Simulation summary

Formula	Symmetry	Case	Theory	Remark	Result	experiment
monoclinic KSbS2	C2/c	strained +2.25% in shear between [001] and [010]	r²SCAN	-	mh* (harmonic average over directions) 0.900 m_0; strain energy 0.259 meV per atom; shear stress component 0.125 GPa	-
B20 CoSi	P213	+1% biaxial strain in the (001) plane	PET-OMAD-S (machine-learned potential)	-	volume per atom 10.7 A^3/atom	-
trigonal ordered Na0.5Li0.5S	P3m1	-	MACE-MPA-0+D3(BJ) (machine-learned potential)	-	incompressibility 33 GPa	-
PdFeCoNi	Pmmm	-	PBE	-	magnetic moment per atom 1.40 μ_B/atom	Fe0.25Co0.25Ni0.25Pd0.25 (alloy, Fm-3m): saturation moment per atom 1.478 μB (magnetization isotherm at 50 K)
monoclinic ordered Ta0.2Nb0.8C	C2/m	-	PBEsol	-	theoretical electronic band gap 0.00 eV	-
Pb2HfTiO6	I4/m	+1.6% biaxial strain in the (001) plane	PBE	-	strain energy 5.800 meV per atom; average in-plane stress (tensile positive) 4.306 GPa	-
cubic cesium silver antimony chloride	-	-1% (110) biaxial strain	r²SCAN	-	volume per atom 30.3 A^3/atom	unstrained Cs2AgSbCl6 (Fm-3m): volume 30.32 Å³/atom (213 K, diffraction)
orthorhombic FeAsO4 (ferric arsenate)	Cmcm	-	PBEsol	-	magnetic moment per atom 0.82 μ_B/atom	-
orthorhombic AgW	Cmmm	-	PET-OMat-S (machine-learned potential)	-	lowest zone-centre optic mode frequency (negative when imaginary) -56.96 1/cm	-
rhombohedral HgGeAsBi	R3m	-	PBE	-	volume per atom 31.7 A^3/atom	-
tetragonal SrPbGe2O6	P4/mmm	-	r²SCAN	-	volume per atom 11.2 A^3/atom	-
monoclinic Al2GaYN4	Pm	-	HSEsol	-	theoretical electronic band gap 3.32 eV	-
tetragonal ZrO2 (zirconium oxide)	P4_2/nmc	-	r²SCAN	-	theoretical lowest direct bandgap 4.772 eV	ZrO2 (tetragonal, P42/nmc): smallest direct gap 5.87 eV (film, nanostructure, 5 nm layers in Al2O3 nanolaminate, Al2O3 absorption subtracted, optical transmission and reflection)
orthorhombic NiFeB2	Pmc2_1	+0.8% axial strain in the [010] direction	PBEsol	-	cell parameter a 3.032 Å; unit cell dimension b 3.933 Å; c lattice constant 5.164 Å; ρ 7.342 g/cm3; ⟨dNN⟩ 1.956 Å; d_min(B–first shell) 1.835 Å	-
zinc-blende mercuric selenide	-	pressure: 2 GPa	r²SCAN	-	volume per atom 28.6 A^3/atom	HgSe (F-43m) at ambient pressure: volume 27.98 Å³/atom (diffraction)
rhombohedral BiSb3Pb4O14	R-3m	-	PBE	-	theoretical electronic band gap 1.27 eV	-
wurtzite ZnSe	P63mc	+1% biaxial strain in the (0001) plane	vdW-DF-cx	without LO-TO splitting	highest phonon wavenumber at q = 0 (without LO–TO splitting) 218 1/cm	unstrained ZnSe (zinc blende, F-43m): highest zone-centre phonon 205 cm⁻¹ (powder, 300 K, Raman scattering)
trigonal Pd2SnTe4Se2	P3m1	-	PBE+D3(BJ)	-	ρ 7.661 g/cm3; ⟨dNN⟩ 2.743 Å; cell parameter a 4.015 Å; c lattice constant 15.53 Å; average Sn-site bond length (6 nearest neighbors) 2.976 Å	-
Ge2NCl	Pmn21	-	GLLB-SC	-	effective mass of electrons 0.41 m_0	-
In3Ga3P5As	P3m1	+4.5% shear strain between [1-100] and [0001]	PBEsol	doubtful: the gap is so narrow that the bands may be crossed or inverted	theoretical electronic band gap 0.06 eV	-
HfSSe	-	two-dimensional (2D) nanosheet, ε = +1.6% along the shortest lattice translation, zero transverse strain	HSE06	-	theoretical electronic band gap 1.55 eV	-
ZnCdTe2	P-4m2	at 3 GPa	MACE-MPA-0+D3(BJ) (machine-learned potential)	-	volume per atom 30.0 A^3/atom	-
B11 TiAg	P4/nmm	-	LDA	doubtful	mean density of states in a window of roughly ±0.2 eV centred on EF 0.514 states/eV per atom; mean Fermi speed 3.502 10⁵ m/s	-
orthorhombic ordered Ta0.5Nb0.5P	Pmm2	+2% axial strain in the [010] direction	r²SCAN+rVV10	doubtful	mean density of states in a window of roughly ±0.2 eV centred on EF 0.093 states/eV per atom	-